Simulation summary

compound  symmetry  case  measured  functional  remark  result
orthorhombic perovskite LaCrO₃  -  spins alternating (010) planes  -  PBE+U  doubtful: it includes the strain energy of another functional's geometry  energy relative to the FM-initialized state -9.27 meV per Cr atom
AgZnVO<sub>4</sub>  P4<sub>1</sub>22  -  -  DFT (r2SCAN)  -  largest single-site spin moment (m<sub>max</sub>) 0.000 μ_B
MoPt2-type VNi<sub>2</sub>  -  -0.5% (100) biaxial strain  -  PET-OMAD-S (machine-learned potential)  -  E(ε) − E(0) 0.723 meV per atom; mean in-plane stress (negative in compression) -2.057 GPa
MgCd2ZnSe4  Cm  -  -  HSE06@PBE  -  computed lowest direct band-gap energy E<sub>dir</sub> 1.900 eV
TaRu<sub>2</sub>Ag  Fm-3m  -  -  DFT-PBEsol  -  DOS within ~0.2 eV of E<sub>F</sub> 1.374 states/eV per atom; ⟨v<sub>F</sub>⟩ 2.880 10⁵ m/s
Nb2CGe MAX phase  P63/mmc  -  -  r2SCAN+SOC  -  DOS within ~0.2 eV of E<sub>F</sub> 0.333 states/eV per atom
ordered In<sub>0.25</sub>Ga<sub>0.25</sub>Al<sub>0.5</sub>P  P-42m  -1.2% axial strain in the [001] direction  -  GFN1-xTB (tight binding)  -  average volume per atom 22.6 Å^3/atom
ordered W<sub>0.5</sub>Mo<sub>0.5</sub>S<sub>1.5</sub>Se<sub>0.5</sub>  P3m1  -  -  DFT (LDA)  -  average electron effective mass 0.51 mₑ
ordered AlP<sub>0.5</sub>Sb<sub>0.5</sub>  R3m  at a pressure of 4 GPa  -  DFT-PBEsol  -  lattice constant a 4.030 Å; cell parameter along the c axis 19.90 Å; crystal density 3.680 g/cm³; mean nearest-neighbour distance 2.409 Å; minimum first-shell distance around Sb 2.551 Å; distance from Sb to its farthest first-shell neighbor 2.608 Å
Ti3CN2  Cmcm  -  -  DFT (LDA)  doubtful: it includes the strain energy of another functional's geometry  formation energy per atom -1.79 eV atom⁻¹
orthorhombic SiS<sub>2</sub>  -  -  -  PBE+D3(BJ)  -  lowest zone-centre optic mode frequency (negative when imaginary) 85.06 cm-1
NaBiTi2O6  C2/m  +2% biaxial strain in the (100) plane  unstrained Na0.5Bi0.5TiO3 (alloy, rhombohedral perovskite, R3c): density 6.01 g/cm³ (ceramic, X-ray density, powder XRD Rietveld)  DFT (r2SCAN)  -  lattice constant a 10.64 Å; unit-cell parameter b 5.532 Å; cell parameter along the c axis 5.737 Å; crystal density 4.499 g/cm³; mean nearest-neighbour distance 1.950 Å; minimum first-shell distance around Bi 2.323 Å
wüstite (FeO)  -  +1.5% axial strain in the [111] direction  -  DFT-PBEsol  -  total magnetic moment per atom 2.00 μB per atom
ordered Hf<sub>0.25</sub>Ti<sub>0.75</sub>O<sub>2</sub>  Cmmm  (010) plane strained biaxially by +1.5%, remaining dimensions unchanged  -  DFT-PBEsol  -  computed lowest direct band-gap energy E<sub>dir</sub> 2.014 eV
Hf<sub>2</sub>N  P4<sub>2</sub>/mnm  +0.75% (001) biaxial strain  -  DFT-PBEsol  -  DOS within ~0.2 eV of E<sub>F</sub> 0.414 states/eV per atom; mean in-plane stress (negative in compression) 3.219 GPa
Mn3Fe3GaBi  P-6m2  -3% uniaxial strain along [0001], other dimensions held  -  AM05  -  total magnetic moment per atom 1.44 μB per atom
BaSrTi2O6  P4/mmm  -3% biaxial strain in the (110) plane  -  DFT-PBE  -  average electron effective mass 0.55 mₑ
ordered Sc<sub>0.25</sub>Al<sub>0.75</sub>N  P3m1  at a pressure of 4 GPa  -  hybrid DFT (HSE06)  -  computed VBM–CBM gap 4.35 eV
Hf4WSi5  R-3m  at 6 GPa  -  DFT-PBEsol  -  DOS within ~0.2 eV of E<sub>F</sub> 0.307 states/eV per atom
KLaSiS4  P21/m  -1.5% uniaxial strain along [100]  unstrained KLaSiS4 (monoclinic): density 3.127 g/cm³ (single crystal, from X-ray cell)  DFT (r2SCAN)  -  lattice constant a 6.513 Å; unit-cell parameter b 6.640 Å; cell parameter along the c axis 8.762 Å; crystal density 3.069 g/cm³; mean nearest-neighbour distance 2.387 Å; minimum first-shell distance around La 2.886 Å
TaNbS5  I4mm  -  -  DFT-PBE  -  DOS within ~0.2 eV of E<sub>F</sub> 0.444 states/eV per atom
GdRu<sub>2</sub>Ge<sub>2</sub>  I4/mmm  +1% (001) biaxial strain  -  SevenNet-0 (machine-learned potential)  -  E(ε) − E(0) 2.205 meV per atom; mean in-plane stress (negative in compression) 1.896 GPa
MnS  Cmc2<sub>1</sub>  -0.5% axial strain in the [001] direction  unstrained MnS (F-43m): volume 21.95 Å³/atom (diffraction)  DFT-PBEsol  -  average volume per atom 19.3 Å^3/atom
WHfTe4  -  sheet, +0.5% biaxial strain in its plane  -  DFT-PBE  -  workfunction 5.04 eV
LaPd<sub>2</sub>Ga<sub>3</sub>  P6/mmm  -  -  DFT (r2SCAN)  -  computed VBM–CBM gap 0.00 eV
15R-SiC  -  +1% axial strain in the [0001] direction  unstrained SiC (phase not stated): hole mass 1 m_e  WC  -  harmonic average of the effective mass of holes over crystal directions 0.715 mₑ
ordered FeGe<sub>0.25</sub>Si<sub>0.75</sub>  R3  +2% (0001) biaxial strain  -  MACE-MPA-0 (machine-learned potential)  -  average volume per atom 11.6 Å^3/atom
RbCuGaN2  P-4m2  -  -  DFT (LDA)  -  formation energy per atom 0.04 eV atom⁻¹
BaHg2P2  P-3m1  -  -  HSEsol  -  computed VBM–CBM gap 0.00 eV
gamma-TiAl  P4/mmm  -2% axial strain in the [100] direction  -  MACE-MPA-0 (machine-learned potential)  -  average volume per atom 16.0 Å^3/atom
Ca<sub>2</sub>FeNbO<sub>6</sub>  P4/mmm  -  -  HSE03  -  total magnetic moment per atom 0.50 μB per atom
ordered Hf<sub>0.5</sub>Ti<sub>0.5</sub>O<sub>2</sub>  P4/mmm  in the HfZrO<sub>4</sub> lattice  -  DFT-PBE  -  computed lowest direct band-gap energy E<sub>dir</sub> 1.324 eV